Calculations on cubic Mo₃Sb₇ in Im3̄m, cubic with HSE06+D3 yield a magnetic moment per atom of 0.0 μB/atom. With revPBE, we obtain for orthorhombic BiO(IO₃) in Pca2₁, orthorhombic an a of 5.863 angstrom, a b-axis lattice constant of 11.578 angstrom and a c-axis length of 5.927 angstrom. Experiment gives it a = 5.658, b = 11.039, c = 5.748 Å (296 K, diffraction, on the paper's own axes). With r2SCANh, we obtain for Li3NiCoMnO6 in C2 a calculated band gap of 2.9 eV. With HSE06, we obtain for rock-salt ZrC a rigidity modulus μ of the isotropic aggregate of 182 GPa, a polycrystalline Young's modulus E of 435 GPa, a Poisson's ratio of a randomly oriented polycrystal of 0.195, an elastic stiffness coefficient c11 of 495 GPa, an elastic stiffness coefficient c12 of 109 GPa and an elastic stiffness coefficient c13 of 109 GPa. Measurements on ZrC (Fm-3m) find a shear modulus of 162 GPa (298 K), a Young's modulus of 400 GPa (B1), a Poisson's ratio of 0.19 (cubic), a C11 of 472 GPa (single crystal, 298 K, carbon-deficient, ZrC0.89 to ZrC0.94) and a C12 of 100 GPa (rock salt (B1)). Calculations on ZnWO4 in P2/c with HSE06+D3 yield a high-frequency dielectric constant of 4.49. Calculations on V2GeC in P63/mmc with SCAN yield an elastic stiffness coefficient c33 of 308 GPa, an elastic stiffness coefficient c44 of 172 GPa and an elastic stiffness coefficient c66 of 89.9 GPa. With r2SCAN, we obtain for monoclinic Cu₂SnS₃ an atomization energy per atom of 3.74 eV atom⁻¹. With rVV10, we obtain for L21 Ni₂ZrSn a longitudinal wave velocity v_l of 4.92 km/s, a shear wave velocity of 2.32 km/s and a T_Debye of 304 K. Experimentally, it has a Debye temperature of 318 K (Heusler). With PBE0, we obtain for rock-salt NiO an elastic stiffness coefficient c33 of 391 GPa, an elastic stiffness coefficient c44 of 93.3 GPa and an elastic stiffness coefficient c66 of 93.3 GPa. When it is measured, the C44 is 105 GPa. With PBE0, we obtain for kesterite-type Cu₂ZnGeS₄ a calculated band gap of 2.7 eV. Experiment gives it a band gap of 2.11 eV (10 K, optical transmission). With PBEsol, we obtain for orthorhombic TiOBr in Pmmn, orthorhombic a magnetic moment per atom of 0.0 μB/atom. Calculations on siderite (FeCO₃) in R3̄c, rhombohedral with LDA yield an a of 4.621 angstrom and a c-axis length of 14.424 angstrom. Experimentally, it has a = 4.69, c = 15.42 Å (siderite, powder, natural mineral in iron ore, XRD Rietveld refinement). With optB88-vdW, we obtain for layered LiCoO₂ a rigidity modulus μ of the isotropic aggregate of 90.7 GPa, a polycrystalline Young's modulus E of 227 GPa, a Poisson's ratio of a randomly oriented polycrystal of 0.253, an elastic stiffness coefficient c11 of 359 GPa, an elastic stiffness coefficient c12 of 104 GPa and an elastic stiffness coefficient c13 of 68.4 GPa. Experiment gives it a shear modulus of 80 GPa (pulse-echo ultrasound), a Young's modulus of 198 GPa (pulse-echo ultrasound) and a Poisson's ratio of 0.24 (pulse-echo ultrasound). Calculations on wolframite-type MgWO₄ with PET-MAD (a learned potential that was trained on r2SCAN), at its own relaxed structure and not DFT's yield a volume per atom of 11 A^3/atom. Experiment gives it a volume of 10.98 Å³/atom (diffraction). With optB86b-vdW, we obtain for triclinic AgPd(IO₃)₃ in P1̄, triclinic a calculated E_g^dir of 1.58 eV. Calculations on orthorhombic SrBi₂Nb₂O₉ in Cmc2₁, orthorhombic (single point on the r2SCAN geometry) with DD-RSH-CAM with spin-orbit coupling yield a calculated E_g^dir of 4.41 eV. When it is measured, the band gap is 3.43 eV (orthorhombic).